Simulation summary

At the HSE06 level, CdAl4P4S (space group R3m) shows an average volume per atom of 21 A^3/atom. According to r2SCAN, Mg3Hg4Se2Te5 (space group R3m) (at 4 GPa) has an average volume per atom of 30 A^3/atom. At the PET-MAD-S 1.6+D3(BJ) (machine-learned potential) level, PoPBr (space group #156) shows an average volume per atom of 29 A^3/atom. According to HSE06, Ir2Ni (space group #63) has an average volume per atom of 13 A^3/atom. According to r2SCAN+rVV10, Sc4AgNi2Zn (space group #166) has an average volume per atom of 17 A^3/atom. According to MACE-MPA-0 (machine-learned potential), Ca2Ir2Al (space group Immm) (-0.75% uniaxial strain along [001]) has an average volume per atom of 21 A^3/atom. At the r2SCAN level, HfMn2Zn3 (space group #123) shows an average volume per atom of 15 A^3/atom. At the SevenNet-0 (machine-learned potential) level, LiNbIrAl (space group #216) shows an average volume per atom of 15 A^3/atom. At the PET-MAD-S 1.6+D3(BJ) (machine-learned potential) level, Cu2BiSbS2Cl4 (space group #38) shows an average volume per atom of 21 A^3/atom. At the r2SCAN level, Si (space group Ia-3) (-3% uniaxial strain along [110]) shows an average volume per atom of 18 A^3/atom. Measurements on unstrained Si (Ia-3) find a volume of 18.26 Å³/atom (diffraction). According to vdW-DF3-opt2, ZrAs2O6F2 (space group P-3m1) has an average volume per atom of 15 A^3/atom. According to rMS-RPBEl, Ce2MoO6 (space group I-42m) has an average volume per atom of 16 A^3/atom. According to PET-MAD-S 1.6 (machine-learned potential), TlInAl2Po4 (space group #97) has an average volume per atom of 35 A^3/atom. According to PET-OMAD-S (machine-learned potential), HfV3In2C2 (space group #156) has an average volume per atom of 14 A^3/atom. According to PBEsol, Ga2Al3AsSb4 (space group #8) (+1% uniaxial strain parallel to [010]) has an average volume per atom of 28 A^3/atom. At the HSE06+D3(BJ) level, InGaSeTe (space group #160) shows an average volume per atom of 28 A^3/atom. According to TPSS, B2 TiCo (space group Pm-3m) has an average volume per atom of 13 A^3/atom. At the WC level, zinc telluride (ZnTe) (space group #181) (-2.4% biaxial strain parallel to (11-20)) shows an average volume per atom of 25 A^3/atom. When unstrained ZnTe (F-43m) is measured, the volume is 28.22 Å³/atom (diffraction). At the PET-MAD-S 1.6 (machine-learned potential) level, Cs2CuRhF6 (space group #225) shows an average volume per atom of 16 A^3/atom. At the MACE-MPA-0 (machine-learned potential) level, NbSi (space group #65) shows an average volume per atom of 16 A^3/atom. At the r2SCAN level, calcium dioxide (CaO2) (space group #141) shows an average volume per atom of 17 A^3/atom. According to r2SCAN, Co5NiSn6 (space group #65) has an average volume per atom of 15 A^3/atom. At the SevenNet-l3i5 (machine-learned potential) level, ZrIr2Si3 (space group I4/mmm) shows an average volume per atom of 16 A^3/atom. At the rVV10 level, C22H18Cl2N2Pd (space group #2) (under an applied pressure of 6 GPa) shows an average volume per atom of 8 A^3/atom. In experiments on C22H18Cl2N2Pd (P-1) at ambient pressure, the volume is 10.53 Å³/atom (200 K, diffraction).